Simulation summary

HSE06+D3(BJ) run on C6H16Cu2N2O12 (P-1), at p = 1.5 GPa finished: theoretical E_g = 0.7 eV
r²SCAN+rVV10 run on InAl3STe5 (Cm) finished: theoretical E_g = 1.1 eV
MS2 run on CdO (Fm-3m), on the lattice of CaO finished: theoretical E_g = 0.0 eV [experiment: unstrained CdO (Fm-3m): optical gap = 2.3 eV]
r²SCANh run on magnesium tetraboride (MgB4) (Pnma), +3.6% equibiaxial strain in (001) finished: theoretical E_g = 0.6 eV
GW (G₀W₀@r²SCAN) run on YIn3C3 (P63/mmc) finished: theoretical E_g = 1.0 eV
PBE0 run on HgTlN3O6 (R3) finished: theoretical E_g = 3.6 eV
DFT-HSE06 run on MoSiO2 (P3m1), at p = 4 GPa finished: theoretical E_g = 0.0 eV
DFT-HSE06 run on ZnHg4SeTe4 (I-4m2) finished: theoretical E_g = 0.2 eV
DFT-r2SCAN run on Al5TaTi4 (P4/mmm) finished: theoretical E_g = 0.0 eV
DFT-PBEsol run on Mn2SrO8 (P-3m1) finished: theoretical E_g = 1.7 eV
SCAN0 run on BaOsGeO6 (P312), +1.2% shear strain between [1-100] and [11-20] finished: theoretical E_g = 2.6 eV
MN15 run on lithium oxide (Li2O) (Pnma), +3% equibiaxial strain in (100) finished: theoretical E_g = 8.6 eV [experiment: unstrained Li2O (Fm-3m): band gap = 8.0 eV]
HSE06+D3(BJ) run on nitrogen (N) (P-1) finished: theoretical E_g = 9.0 eV [experiment: N2 (Pa-3): optical gap = 8.5 eV (film, 6 K, VUV absorption)]
DFT-HSE06 run on Na3Sc3Ga2N6 (P-6), +1.6% biaxial strain in the (0001) plane finished: theoretical E_g = 0.8 eV
PBEsol+D3(BJ) run on Lu2NBi (P4/nmm), at p = 2 GPa finished: theoretical E_g = 0.0 eV
DFT-r2SCAN run on ordered Ga0.5Al0.5N (Cm) finished: theoretical E_g = 3.5 eV
WC run on cubic calcium metasilicate perovskite, -4.5% [001] uniaxial strain, lateral dimensions fixed finished: theoretical E_g = 4.6 eV
DFT-PBEsol run on Sn2Ag6Sr (P4/mmm) finished: theoretical E_g = 0.0 eV
GW (G₀W₀@r²SCAN) run on ZnAg2SiSSe3 (Cm), +1.2% equibiaxial strain in (001) finished: theoretical E_g = 1.9 eV
DFT-HSE06 run on Sc4AsSe3 (Cmmm), +3% uniaxial deformation along [010] finished: theoretical E_g = 0.0 eV
DFT-PBEsol run on BaLa2O4 (Cmcm) finished: theoretical E_g = 2.5 eV
DFT-HSE06 run on La4IrSeS2 (P2/m) finished: theoretical E_g = 0.0 eV
r²SCAN+D3(BJ) run on ZrP2O6F2 (P-3m1) finished: theoretical E_g = 4.8 eV
r²SCAN+rVV10 run on C2H8MnN2O4Te2 (P21/c), at p = 8 GPa finished: theoretical E_g = 1.7 eV